Relaxed structures from a DFT study of Ag on Ti's site in SrTiO3 (Pm-3m)

They can include metastable forms and reference structures, such as a clean host or a free molecule. Learned potentials proposed many of the starting structures, and made any amorphous part.

A periodic cell (1 Ag, 78 O, 26 Sr and 25 Ti atoms, atomic moments summing to 1 μB), relaxed in r2SCAN:
130
Lattice="11.72 3.9067 0 0 11.72 -3.9067 3.9067 0 11.72" pbc="T T T"
O 1.818 7.792 -2.104
O 3.919 9.566 -1.958
Ti 5.855 9.766 -1.952
Ti 9.762 9.77 -1.964
O 7.814 9.885 -1.959
O 5.716 11.712 -2.03
Ti 9.791 13.676 -1.961
O 11.705 13.775 -1.951
O 6.003 7.803 -1.873
Ti 1.973 9.729 -1.949
O 9.868 11.717 -1.869
O 7.792 13.527 -1.949
O 2.137 11.581 -1.792
O 1.938 1.792 -0.031
O 5.872 2.026 -0.001
Sr 3.901 3.907 0.004
Sr 7.805 3.903 -0.016
O 5.873 5.774 0.003
O 1.959 6.044 -0.009
O 9.765 5.952 -0.007
Sr 3.924 7.812 0.011
Sr 7.807 7.826 0.001
Sr 11.705 7.807 -0.018
O 1.948 9.585 0.009
O 9.763 9.681 0.001
O 5.865 9.857 -0.001
Sr 3.92 11.726 0.017
Sr 7.824 11.707 0
Sr 11.701 11.725 -0.01
O 9.752 13.758 -0.003
O 1.771 4.046 1.789
Ti 5.9 1.946 1.941
O 3.944 2.141 1.94
O 9.618 3.902 1.87
O 7.834 6.005 1.947
O 5.761 7.817 1.865
Ti 1.958 9.761 1.945
O 3.909 9.891 1.95
O 9.626 11.731 1.876
O 11.716 13.564 1.95
Ag 1.953 1.953 1.953
O 6.006 3.911 2.037
O 11.682 5.673 1.967
O 3.921 5.761 1.952
Ti 1.934 5.896 1.952
Ti 5.835 5.857 1.96
Ti 9.729 5.864 1.965
O 9.91 7.821 2.029
O 7.814 9.65 1.958
Ti 5.868 9.762 1.963
Ti 9.774 9.769 1.953
O 11.707 9.966 1.958
Ti 9.765 13.671 1.951
O 2.086 7.835 2.104
O 5.975 11.729 2.054
O 5.862 1.86 3.913
O 1.967 2.115 3.937
Sr 3.902 3.911 3.907
Sr 7.82 3.911 3.921
Sr 11.725 3.905 3.904
O 1.952 5.768 3.915
O 9.754 5.789 3.907
O 5.874 5.947 3.899
Sr 3.918 7.815 3.923
Sr 7.812 7.817 3.92
Sr 11.728 7.81 3.906
O 5.858 9.665 3.904
O 9.765 9.841 3.907
Sr 3.907 11.712 3.908
Sr 7.824 11.718 3.905
Sr 11.719 11.731 3.918
O 9.769 13.601 3.904
O 13.671 13.796 3.912
O 13.567 3.905 5.735
O 5.762 11.718 5.744
Ti 5.865 1.953 5.834
O 5.748 3.904 5.756
O 9.672 7.812 5.79
Ti 13.677 9.758 5.849
O 13.58 11.728 5.776
Ti 13.668 13.677 5.849
O 3.912 1.846 5.88
O 7.808 2.086 5.87
O 9.875 3.912 5.932
O 7.814 5.753 5.865
Ti 5.865 5.856 5.869
Ti 9.771 5.857 5.861
Ti 13.672 5.851 5.903
O 3.906 5.961 5.855
O 11.718 5.963 5.861
O 5.955 7.806 5.943
O 3.908 9.667 5.862
O 11.721 9.672 5.864
Ti 5.86 9.773 5.87
Ti 9.767 9.766 5.86
O 7.813 9.863 5.856
O 9.859 11.721 5.929
Ti 9.758 13.678 5.859
O 11.72 13.78 5.855
O 13.773 7.816 5.976
O 5.867 2.074 7.83
Sr 3.909 3.914 7.814
Sr 7.819 3.915 7.813
Sr 11.71 3.9 7.815
O 5.86 5.74 7.807
O 13.666 5.742 7.797
O 9.762 5.934 7.815
Sr 3.895 7.813 7.796
Sr 7.813 7.803 7.803
Sr 11.711 7.815 7.815
O 9.769 9.691 7.814
O 5.862 9.857 7.804
O 13.68 9.867 7.816
Sr 3.913 11.713 7.811
Sr 7.804 11.723 7.814
Sr 11.723 11.715 7.795
O 13.66 13.589 7.82
Ti 5.859 1.962 9.725
O 3.901 2.06 9.746
O 9.657 3.902 9.694
O 13.558 7.804 9.668
O 7.814 1.851 9.766
O 3.905 5.734 9.772
O 11.724 5.728 9.756
Ti 5.854 5.867 9.779
Ti 9.767 5.865 9.771
Ti 13.668 5.858 9.792
O 7.816 5.973 9.769
O 5.967 3.91 9.892
O 13.785 3.91 9.869

A periodic cell (1 Ag, 36 O, 12 Sr and 11 Ti atoms, charge +1), relaxed in HSE06 with forces of up to 0.16 eV/Å left:
60
Lattice="3.9067 7.8133 3.9067 3.9067 3.9067 -7.8133 -3.9067 7.8133 -3.9067" pbc="T T T"
O 0.005 9.868 -9.761
Ti 1.986 9.707 -9.732
O 1.96 5.936 -7.812
Sr -0.004 7.82 -7.793
O 1.958 9.686 -7.814
Sr 0.028 11.749 -7.818
Sr 3.913 11.745 -7.805
O 1.951 13.829 -7.797
Sr 3.899 15.602 -7.818
O 5.709 7.825 -5.984
Ti 1.881 5.884 -5.857
O 0.028 5.952 -5.853
O 0.016 9.695 -5.858
Ti -1.95 9.787 -5.932
O 3.922 9.876 -5.852
O 1.884 11.734 -5.937
O 5.776 15.648 -5.93
O 3.906 5.691 -5.84
O 2.061 7.812 -5.79
Ti 1.946 9.775 -5.836
O 3.921 13.6 -5.849
Ti 1.965 13.666 -5.772
O 2.036 15.646 -5.76
O 1.963 2.034 -3.878
Sr 0.02 3.913 -3.91
O 1.953 5.803 -3.891
O -1.946 5.947 -3.903
Sr -0.008 7.843 -3.878
Sr 3.928 7.797 -3.92
Sr -3.884 7.851 -3.885
O -1.938 9.625 -3.908
O 5.867 9.692 -3.895
O 1.97 9.838 -3.906
Sr -0.013 11.705 -3.888
Sr 3.902 11.727 -3.889
O 1.958 13.606 -3.919
O 0.001 2.041 -1.95
Ti 1.975 5.866 -1.962
O 1.86 7.829 -2.008
Ti 5.925 9.776 -2.002
O 0.015 9.949 -1.959
O 5.762 11.714 -2.008
O 1.885 15.622 -2.038
O 2.037 3.907 -1.861
O -0.001 5.765 -1.946
O 3.906 5.946 -1.938
O 3.893 9.688 -1.944
Ag -1.947 9.774 -1.946
Ti 2.041 9.756 -1.941
O 2.065 11.74 -1.883
O 0.009 13.585 -1.944
Ti 1.905 13.679 -1.888
O -1.787 7.818 -1.814
Sr 0.009 3.894 0.009
O 1.963 5.955 0.016
Sr 3.924 7.82 -0.004
O 1.96 9.705 0.015
Ti 1.935 5.935 1.934
O 2.053 7.808 2.04
Ti 1.96 9.774 1.96

A periodic cell (1 Ag, 36 O, 12 Sr and 11 Ti atoms, net moment 1 μB), relaxed in HSE06 with forces of up to 0.14 eV/Å left:
60
Lattice="3.9067 7.8133 3.9067 3.9067 3.9067 -7.8133 -3.9067 7.8133 -3.9067" pbc="T T T"
O -0.003 9.858 -9.757
O 1.957 5.958 -7.798
Sr 0 7.818 -7.804
O 1.961 9.608 -7.793
Sr 0.01 11.739 -7.819
O 1.953 13.844 -7.78
Sr 3.906 15.619 -7.812
O 5.688 7.965 -6.002
O 1.828 11.736 -5.967
O 5.749 15.606 -5.953
Ti 1.908 5.885 -5.852
O 0.026 5.978 -5.852
O 0.019 9.659 -5.861
Ti -1.945 9.789 -5.905
O 3.9 9.959 -5.854
O 3.891 5.677 -5.842
Ti 1.955 9.775 -5.845
O 3.906 13.574 -5.844
Ti 1.96 13.665 -5.8
O 2.096 7.81 -5.738
O 2.044 15.644 -5.745
O 1.964 2.057 -3.881
Sr 0.01 3.91 -3.907
O 1.952 5.77 -3.888
O -1.943 5.932 -3.911
Sr -3.891 7.836 -3.892
Sr -0.009 7.833 -3.896
Sr 3.931 7.807 -3.902
O -1.938 9.61 -3.924
O 5.864 9.708 -3.887
O 1.97 9.871 -3.91
Sr 0.005 11.715 -3.885
Sr 3.912 11.731 -3.891
O 1.958 13.584 -3.917
O 1.825 7.831 -2.059
O 1.877 15.623 -2.053
O 0.015 2.067 -1.954
Ti 1.967 5.865 -1.953
Ti 5.91 9.775 -1.988
O 0.03 9.964 -1.956
O 5.744 11.717 -2.012
O 0.021 5.681 -1.944
Ti -1.914 5.838 -1.914
O 3.902 5.982 -1.937
O 3.895 9.663 -1.946
Ag -1.946 9.773 -1.945
Ti 2.013 9.755 -1.947
O 2.083 11.737 -1.879
O 0.017 13.596 -1.947
Ti 1.918 13.679 -1.903
O 2.093 3.904 -1.831
O -1.767 7.675 -1.796
Sr -0.002 3.889 -0.001
O 1.96 6.033 -0.005
Sr 0.017 7.845 0.017
Sr 3.921 7.822 0.006
O 1.965 9.683 0
Ti 1.929 5.896 1.929
Ti 1.96 9.773 1.961
O 2.079 7.848 2.063

A periodic cell (1 Ag, 36 O, 12 Sr and 11 Ti atoms, charge -1, net moment 2 μB), relaxed in HSE06:
60
Lattice="3.9067 7.8133 3.9067 3.9067 3.9067 -7.8133 -3.9067 7.8133 -3.9067" pbc="T T T"
O -0.001 9.914 -9.727
Sr 3.907 7.811 -7.808
O 2.004 9.794 -7.813
Sr -0.003 11.715 -7.815
Sr 3.901 15.634 -7.801
O 1.871 13.593 -7.7
O 3.789 5.62 -5.919
Ti 1.945 5.866 -5.864
O 2.116 7.813 -5.905
O 0.016 9.609 -5.942
Ti -1.95 9.761 -5.871
Ti 1.958 9.779 -5.854
Ti 5.85 9.773 -5.868
O 3.908 13.514 -5.901
O 2.104 15.63 -5.893
O -0.01 6.04 -5.812
O 5.629 7.929 -5.785
O 3.895 9.98 -5.83
O 1.778 11.709 -5.779
Ti 1.949 13.678 -5.85
O 5.694 15.608 -5.817
O -1.872 9.846 -4.02
O 1.974 5.93 -3.898
Sr 0.011 7.822 -3.922
Sr 3.894 7.803 -3.892
O 1.931 9.696 -3.916
O 5.908 9.852 -3.895
Sr 0.002 11.724 -3.906
Sr 3.909 11.729 -3.91
O 5.786 13.63 -3.912
O 1.997 13.714 -3.896
Sr 3.896 15.621 -3.912
O 2.127 3.917 -2.035
O 0.01 5.646 -1.984
Ti 1.947 5.846 -1.959
O -1.724 7.696 -2.029
O 3.915 9.585 -2.002
Ag -1.954 9.766 -1.954
Ti 5.851 9.782 -1.96
O 2.161 11.729 -2.015
O 0 13.524 -1.993
O -0.003 2.111 -1.913
Ti -1.946 5.852 -1.946
O 3.889 6.017 -1.872
O 1.789 7.813 -1.909
Ti 1.96 9.76 -1.949
O 0.116 10.005 -1.895
O 5.651 11.71 -1.892
Ti 1.961 13.657 -1.947
O 1.801 15.622 -1.921
O 1.901 5.831 -0.001
Sr -0.002 7.815 -0.006
Sr 3.915 7.817 0.004
O 5.815 9.725 -0.011
O 2.026 9.809 0.005
Sr 3.902 11.709 0.002
O 1.903 13.587 -0.012
Sr 0.005 15.618 -0.013
O 2.118 7.83 1.909
Ti 1.953 9.766 1.953

A periodic cell (1 Ag, 36 O, 12 Sr and 11 Ti atoms, charge -2, net moment 1 μB), relaxed in HSE06 with forces of up to 0.19 eV/Å left:
60
Lattice="3.9067 7.8133 3.9067 3.9067 3.9067 -7.8133 -3.9067 7.8133 -3.9067" pbc="T T T"
O -0.011 9.905 -9.753
Sr 3.928 7.801 -7.786
O 1.965 9.87 -7.809
Sr 0.011 11.698 -7.816
Sr 3.897 15.619 -7.809
O 1.922 13.46 -7.689
O 2.136 7.816 -5.968
O 2.096 15.627 -6.002
O 3.769 5.591 -5.86
Ti 1.963 5.862 -5.853
O -0.021 6.057 -5.85
O 0.012 9.589 -5.91
Ti -1.936 9.755 -5.854
Ti 1.984 9.796 -5.85
Ti 5.861 9.788 -5.853
O 3.867 10.076 -5.884
O 3.895 13.499 -5.86
Ti 1.951 13.675 -5.859
O 1.732 11.709 -5.688
O 5.671 15.566 -5.74
O 5.543 8.067 -5.648
O -1.923 9.981 -4.031
O 1.916 6.012 -3.896
Sr -3.885 7.813 -3.893
Sr 0.035 7.834 -3.948
Sr 3.875 7.789 -3.86
O 1.979 9.615 -3.925
O 5.886 10.008 -3.88
Sr -0.004 11.74 -3.898
Sr 3.922 11.747 -3.915
O 5.827 13.548 -3.901
O 1.954 13.81 -3.895
Sr 3.893 15.621 -3.91
O 1.938 17.446 -3.923
O -1.674 7.559 -2.199
O 2.162 3.918 -2.13
O 2.178 11.729 -2.122
Ti 1.937 5.829 -1.954
O 3.922 9.571 -1.973
Ag -1.95 9.767 -1.95
Ti 1.948 9.762 -1.951
Ti 5.852 9.791 -1.961
O 0.001 13.526 -1.966
O 0.003 2.125 -1.95
O 0.027 5.559 -1.93
Ti -1.939 5.836 -1.947
O 3.883 6.037 -1.914
O 1.764 7.813 -1.854
O 0.138 10.041 -1.948
Ti 1.97 13.64 -1.938
O 5.632 11.71 -1.795
O 1.801 15.627 -1.813
O 1.938 5.766 -0.011
Sr -0.011 7.829 -0.023
Sr 3.923 7.813 0.003
O 1.989 9.892 -0.009
Sr 3.901 11.692 0.015
O 1.925 13.423 -0.037
O 2.128 7.872 1.823
Ti 1.964 9.766 1.96

A periodic cell (1 Ag, 36 O, 12 Sr and 11 Ti atoms, charge -3), relaxed in HSE06:
60
Lattice="3.9067 7.8133 3.9067 3.9067 3.9067 -7.8133 -3.9067 7.8133 -3.9067" pbc="T T T"
O -0.018 9.885 -9.694
O 2.03 9.942 -7.829
Sr -0.009 11.662 -7.843
Sr 3.889 15.619 -7.789
Sr 3.971 7.753 -7.737
O 1.609 13.487 -7.569
O 3.685 5.687 -6.083
O 2.089 7.856 -6.016
O 0.019 9.625 -6.022
O 3.868 13.514 -6.027
O 2.092 15.638 -5.984
Ti 1.947 5.82 -5.852
Ti 1.98 9.751 -5.854
Ti -1.923 9.738 -5.839
O 3.87 10.025 -5.832
Ti 1.954 13.626 -5.842
Ti 5.875 13.67 -5.842
O -0.045 6.116 -5.746
O -2.104 7.847 -5.697
O 5.666 15.568 -5.737
O 5.606 8.04 -5.622
O 1.776 11.712 -5.623
O -1.799 10.099 -4.122
Sr 0.007 3.873 -3.875
O 2.014 6.051 -3.905
Sr 3.915 7.741 -3.873
Sr -3.861 7.783 -3.886
Sr 0.044 7.835 -3.929
O 1.921 9.592 -3.935
O 5.954 10.011 -3.888
Sr 0.024 11.732 -3.858
Sr 3.935 11.69 -3.941
O 5.63 13.552 -3.936
O 2.034 13.848 -3.861
Sr 3.908 15.605 -3.901
O -1.77 7.551 -2.311
O 2.115 3.961 -2.209
O 3.953 9.576 -2.074
O 2.257 11.759 -2.144
O 0.005 5.602 -1.997
Ti -1.919 5.825 -1.953
Ti 5.852 9.736 -1.954
O 0.001 13.555 -2.037
Ti 1.973 5.811 -1.939
Ag -1.87 9.685 -1.895
Ti 1.976 9.734 -1.939
O 0.264 10.159 -1.866
Ti 2.008 13.608 -1.938
O -0.019 2.107 -1.839
O 1.743 7.824 -1.835
O 5.63 11.734 -1.793
O 3.835 6.045 -1.728
O 1.829 5.737 0.002
Sr 0.011 7.782 0
Sr 3.934 7.816 0.044
O 5.756 9.654 -0.041
O 2.126 9.884 -0.001
O 1.854 13.381 -0.04
O 2.086 7.867 1.814
Ti 1.971 5.856 1.965

A periodic cell (1 Ag, 36 O, 12 Sr and 11 Ti atoms, charge +1), relaxed in DD-RSH-CAM:
60
Lattice="3.9067 7.8133 3.9067 3.9067 3.9067 -7.8133 -3.9067 7.8133 -3.9067" pbc="T T T"
O 0.003 9.84 -9.761
Ti 1.988 9.698 -9.73
O 1.962 5.913 -7.812
Sr -0.005 7.823 -7.789
O 1.957 9.711 -7.817
Sr 3.899 11.744 -7.819
Sr 0.035 11.754 -7.821
O 1.953 13.792 -7.808
Sr 3.891 15.593 -7.827
O 5.746 7.816 -5.95
O 0.032 5.923 -5.852
Ti 1.876 5.882 -5.854
O 0.015 9.721 -5.853
Ti -1.948 9.786 -5.938
O 3.924 9.85 -5.852
O 1.91 11.735 -5.912
O 3.921 13.625 -5.852
O 5.799 15.648 -5.911
O 3.917 5.731 -5.843
O 2.035 7.811 -5.812
Ti 1.949 9.775 -5.839
Ti 1.962 13.669 -5.765
O 2.014 15.646 -5.787
O 1.962 2.008 -3.874
Sr 0.024 3.915 -3.912
O 1.958 5.825 -3.891
O -1.947 5.923 -3.904
Sr -0.01 7.848 -3.872
Sr 3.931 7.793 -3.925
Sr -3.878 7.86 -3.879
O -1.94 9.662 -3.896
O 5.867 9.717 -3.894
O 1.965 9.815 -3.906
Sr -0.019 11.701 -3.884
Sr 3.899 11.725 -3.885
O 1.962 13.633 -3.924
Ti 1.972 5.865 -1.959
O 1.887 7.83 -1.985
Ti 5.929 9.775 -2.007
O 0.005 9.909 -1.956
O 5.792 11.713 -1.988
O 1.909 15.621 -2.011
O 0.001 2.016 -1.947
O 2.012 3.906 -1.884
O -0.004 5.792 -1.947
O 3.907 5.919 -1.943
O 3.889 9.717 -1.942
Ag -1.945 9.773 -1.945
Ti 2.047 9.758 -1.943
O 2.036 11.74 -1.902
O 0.011 13.614 -1.944
Ti 1.899 13.678 -1.884
O -1.827 7.825 -1.849
Sr 0.019 3.896 0.019
O 1.962 5.931 0.019
Sr 3.927 7.817 -0.007
O 1.958 9.727 0.015
Ti 1.934 5.942 1.933
O 2.028 7.806 2.019
Ti 1.961 9.774 1.961

A periodic cell (1 Ag, 36 O, 12 Sr and 11 Ti atoms, net moment 1 μB), relaxed in DD-RSH-CAM with forces of up to 0.16 eV/Å left:
60
Lattice="3.9067 7.8133 3.9067 3.9067 3.9067 -7.8133 -3.9067 7.8133 -3.9067" pbc="T T T"
O -0.006 9.832 -9.756
O 1.959 5.938 -7.797
Sr 0.002 7.821 -7.806
O 1.963 9.633 -7.797
Sr 0.012 11.754 -7.821
O 1.953 13.815 -7.783
Sr 3.907 15.605 -7.812
O 5.722 7.968 -5.973
O 0.031 5.951 -5.852
O 0.02 9.686 -5.862
Ti -1.942 9.786 -5.911
O 3.903 9.931 -5.855
O 1.854 11.737 -5.946
O 5.772 15.602 -5.933
O 3.894 5.708 -5.842
Ti 1.901 5.881 -5.848
O 2.071 7.809 -5.76
Ti 1.958 9.775 -5.848
O 3.905 13.596 -5.848
Ti 1.957 13.668 -5.793
O 2.02 15.646 -5.766
O 1.962 2.032 -3.876
Sr 0.007 3.913 -3.905
O 1.951 5.794 -3.886
O -1.943 5.91 -3.915
Sr -0.011 7.848 -3.893
Sr 3.933 7.792 -3.905
O -1.938 9.639 -3.922
O 5.864 9.731 -3.883
O 1.97 9.846 -3.912
Sr 0.003 11.7 -3.883
Sr 3.915 11.727 -3.892
O 1.959 13.608 -3.922
O 0.016 2.044 -1.951
O 1.85 7.832 -2.037
Ti 5.911 9.775 -1.988
O 0.027 9.933 -1.956
O 5.769 11.715 -1.991
O 1.901 15.622 -2.032
O 2.067 3.904 -1.852
O 0.018 5.709 -1.943
Ti -1.918 5.826 -1.918
Ti 1.964 5.866 -1.949
O 3.901 5.955 -1.936
O 3.89 9.689 -1.945
Ag -1.946 9.774 -1.946
Ti 2.021 9.759 -1.949
O 2.059 11.739 -1.9
O 0.021 13.622 -1.948
Ti 1.917 13.679 -1.903
O -1.801 7.673 -1.825
Sr 0.015 0.036 0.014
Sr 0.005 3.886 0.006
O 1.958 6.007 -0.001
Sr 0.01 7.848 0.009
Sr 3.919 7.819 0.009
O 1.962 9.703 -0.001
Ti 1.933 5.908 1.934
O 2.055 7.853 2.042
Ti 1.961 9.774 1.961

A periodic cell (1 Ag, 36 O, 12 Sr and 11 Ti atoms, charge -1, net moment 2 μB), relaxed in DD-RSH-CAM:
60
Lattice="3.9067 7.8133 3.9067 3.9067 3.9067 -7.8133 -3.9067 7.8133 -3.9067" pbc="T T T"
O 0 9.887 -9.733
Sr 3.91 7.805 -7.805
O 1.999 9.785 -7.814
Sr -0.001 11.722 -7.814
Sr 3.898 15.628 -7.807
O 1.883 13.601 -7.695
O 3.783 5.651 -5.91
Ti 1.938 5.864 -5.862
O 2.087 7.81 -5.896
O 0.014 9.635 -5.937
Ti -1.949 9.765 -5.875
Ti 1.956 9.775 -5.857
Ti 5.851 9.781 -5.866
O 3.907 13.54 -5.89
O 2.08 15.626 -5.881
O -0.016 6.014 -5.819
O 5.66 7.935 -5.793
O 3.894 9.951 -5.839
O 1.806 11.704 -5.783
Ti 1.948 13.674 -5.845
O 5.72 15.605 -5.825
O -1.884 9.837 -4.026
O 1.962 5.923 -3.896
Sr 0.003 7.825 -3.917
Sr 3.902 7.8 -3.897
O 1.943 9.703 -3.918
O 5.901 9.845 -3.896
Sr -0.001 11.717 -3.906
Sr 3.908 11.725 -3.911
O 5.792 13.636 -3.911
O 1.99 13.708 -3.892
Sr 3.904 15.626 -3.91
O 2.099 3.921 -2.031
O 0.012 5.674 -1.976
Ti 1.949 5.851 -1.957
O -1.755 7.691 -2.021
O 3.921 9.611 -1.995
Ag -1.954 9.766 -1.954
Ti 1.968 9.762 -1.952
Ti 5.856 9.778 -1.96
O 2.136 11.731 -2.008
O -0.002 13.551 -1.988
O -0.002 2.085 -1.924
Ti -1.946 5.844 -1.948
O 3.891 5.991 -1.877
O 1.818 7.815 -1.918
O 0.122 9.974 -1.905
O 5.675 11.708 -1.899
Ti 1.956 13.661 -1.947
O 1.825 15.626 -1.933
O 1.907 5.841 0
Sr -0.005 7.821 -0.009
Sr 3.908 7.812 0.003
O 5.822 9.73 -0.016
O 2.02 9.802 0.004
Sr 3.904 11.713 0.004
O 1.91 13.593 -0.012
Sr 0.008 15.623 -0.006
O 2.092 7.834 1.917
Ti 1.953 9.766 1.953

A periodic cell (1 Ag, 36 O, 12 Sr and 11 Ti atoms, charge -2, net moment 1 μB), relaxed in DD-RSH-CAM:
60
Lattice="3.9067 7.8133 3.9067 3.9067 3.9067 -7.8133 -3.9067 7.8133 -3.9067" pbc="T T T"
O -0.011 9.885 -9.753
Sr 3.932 7.8 -7.781
O 1.964 9.85 -7.811
Sr 0.014 11.705 -7.814
Sr 3.895 15.616 -7.815
O 1.928 13.475 -7.679
O 2.118 7.816 -5.956
O 2.085 15.625 -5.986
O 3.757 5.614 -5.86
Ti 1.956 5.861 -5.851
O -0.027 6.04 -5.851
O 0.009 9.603 -5.908
Ti -1.936 9.76 -5.858
Ti 1.979 9.793 -5.854
Ti 5.859 9.802 -5.852
O 3.864 10.059 -5.883
O 3.895 13.515 -5.854
Ti 1.948 13.672 -5.857
O 5.687 15.561 -5.751
O 5.568 8.083 -5.661
O 1.748 11.706 -5.695
O -1.928 9.965 -4.042
O 1.915 6 -3.893
Sr -3.88 7.815 -3.889
Sr 0.027 7.832 -3.94
Sr 3.884 7.79 -3.868
O 1.981 9.626 -3.928
O 5.887 10 -3.879
Sr -0.007 11.732 -3.899
Sr 3.92 11.743 -3.912
O 5.824 13.559 -3.901
O 1.953 13.798 -3.892
Sr 3.899 15.622 -3.907
O 1.94 17.457 -3.926
O -1.694 7.545 -2.181
O 2.146 3.922 -2.121
O 2.162 11.731 -2.112
O 0.001 2.11 -1.955
Ti 1.94 5.833 -1.951
O 3.927 9.587 -1.973
Ag -1.951 9.768 -1.951
Ti 1.954 9.763 -1.954
Ti 5.853 9.788 -1.961
O 0.149 10.017 -1.95
O 0 13.548 -1.968
O 0.029 5.573 -1.931
Ti -1.939 5.823 -1.95
O 3.884 6.022 -1.915
O 1.783 7.814 -1.864
Ti 1.967 13.644 -1.939
O 5.649 11.709 -1.805
O 1.814 15.629 -1.829
O 1.94 5.783 -0.011
Sr -0.013 7.829 -0.024
Sr 3.918 7.813 0.001
O 1.99 9.88 -0.01
Sr 3.903 11.694 0.011
O 1.925 13.433 -0.038
O 2.114 7.878 1.835
Ti 1.963 9.766 1.959

A periodic cell (1 Ag, 36 O, 12 Sr and 11 Ti atoms, charge -3), relaxed in DD-RSH-CAM:
60
Lattice="3.9067 7.8133 3.9067 3.9067 3.9067 -7.8133 -3.9067 7.8133 -3.9067" pbc="T T T"
O -0.018 9.876 -9.696
O 2.027 9.927 -7.828
Sr -0.005 11.67 -7.843
Sr 3.888 15.614 -7.798
Sr 3.977 7.746 -7.73
O 1.631 13.487 -7.555
O 3.666 5.691 -6.069
O 2.077 7.857 -6.006
O 0.019 9.634 -6.022
O 3.869 13.523 -6.014
O 2.084 15.64 -5.978
Ti 1.935 5.825 -5.853
Ti -1.924 9.745 -5.854
Ti 1.977 9.753 -5.855
O 3.868 10.021 -5.835
Ti 1.95 13.627 -5.833
Ti 5.873 13.67 -5.845
O -0.051 6.104 -5.747
O -2.096 7.849 -5.71
O 5.676 15.564 -5.747
O 5.617 8.059 -5.631
O 1.784 11.71 -5.625
O -1.804 10.081 -4.14
Sr 0.007 3.874 -3.876
O 2.006 6.044 -3.903
Sr 3.921 7.733 -3.879
Sr -3.852 7.789 -3.877
Sr 0.039 7.837 -3.923
O 1.925 9.599 -3.936
O 5.954 10.009 -3.887
Sr 0.02 11.721 -3.853
Sr 3.933 11.692 -3.938
O 5.634 13.562 -3.937
O 2.032 13.839 -3.857
Sr 3.91 15.606 -3.903
O -1.772 7.537 -2.29
O 2.107 3.963 -2.205
O 3.958 9.582 -2.073
O 2.247 11.762 -2.135
O 0.006 5.608 -1.993
Ti -1.919 5.816 -1.953
Ti 5.855 9.741 -1.957
O -0.001 13.565 -2.035
Ti 1.969 5.815 -1.94
Ag -1.882 9.697 -1.903
Ti 1.987 9.736 -1.942
O 0.276 10.133 -1.865
Ti 2.001 13.614 -1.937
O -0.021 2.098 -1.848
O 1.762 7.824 -1.84
O 5.633 11.734 -1.8
O 3.835 6.031 -1.734
O 1.833 5.748 0.001
Sr 0.01 7.784 -0.002
Sr 3.933 7.812 0.041
O 5.76 9.659 -0.048
O 2.126 9.875 -0.001
O 1.856 13.389 -0.041
O 2.078 7.87 1.82
Ti 1.966 5.871 1.965

A periodic cell (36 O, 12 Sr and 12 Ti atoms), relaxed in DD-RSH-CAM with forces of up to 0.13 eV/Å left:
60
Lattice="3.9067 7.8133 3.9067 3.9067 3.9067 -7.8133 -3.9067 7.8133 -3.9067" pbc="T T T"
O -0.012 9.799 -9.765
O 1.957 5.889 -7.814
O 1.953 9.737 -7.822
Sr 0.002 11.725 -7.82
O 1.952 13.701 -7.816
O 3.909 5.825 -5.857
O 0.01 5.899 -5.865
Ti 1.94 5.864 -5.866
O 5.826 7.819 -5.886
O 0.007 9.735 -5.861
Ti -1.96 9.768 -5.873
O 3.915 9.802 -5.861
O 1.919 11.715 -5.896
O 3.908 13.637 -5.863
O 5.822 15.623 -5.891
O 1.995 7.817 -5.832
Ti 1.938 9.768 -5.844
Ti 1.959 13.672 -5.847
O 1.98 15.625 -5.832
O 1.95 1.985 -3.896
O 1.95 5.836 -3.899
O -1.95 5.887 -3.919
Sr -0.008 7.818 -3.905
Sr 3.914 7.809 -3.909
O -1.952 9.74 -3.904
O 5.857 9.74 -3.894
O 1.956 9.791 -3.914
Sr -0.002 11.716 -3.899
Sr 3.904 11.722 -3.9
O 1.957 13.642 -3.918
Sr 3.9 15.625 -3.903
O -0.001 1.99 -1.95
O -0.009 5.825 -1.952
Ti 1.969 5.859 -1.969
O 3.899 5.891 -1.952
O 1.911 7.809 -1.981
Ti -1.953 9.767 -1.953
O -0.003 9.802 -1.956
Ti 5.882 9.768 -1.975
O 5.826 11.721 -1.973
O 0.012 13.641 -1.955
O 1.926 15.629 -1.981
O 1.988 3.912 -1.917
Ti -1.933 5.856 -1.932
O -1.92 7.808 -1.927
O 3.896 9.728 -1.948
Ti 1.967 9.763 -1.947
O 1.988 11.719 -1.933
Ti 1.931 13.672 -1.931
Sr 0.002 0.005 0.001
Sr 0.001 3.898 0.001
O 1.953 5.889 0.009
Sr -0.001 7.822 -0.001
Sr 3.913 7.815 -0.003
O 1.949 9.738 0.001
Sr -0.002 11.715 -0.001
Sr 3.91 11.718 -0.007
Ti 1.933 5.864 1.932
O 1.991 7.817 1.984
Ti 1.953 9.767 1.953
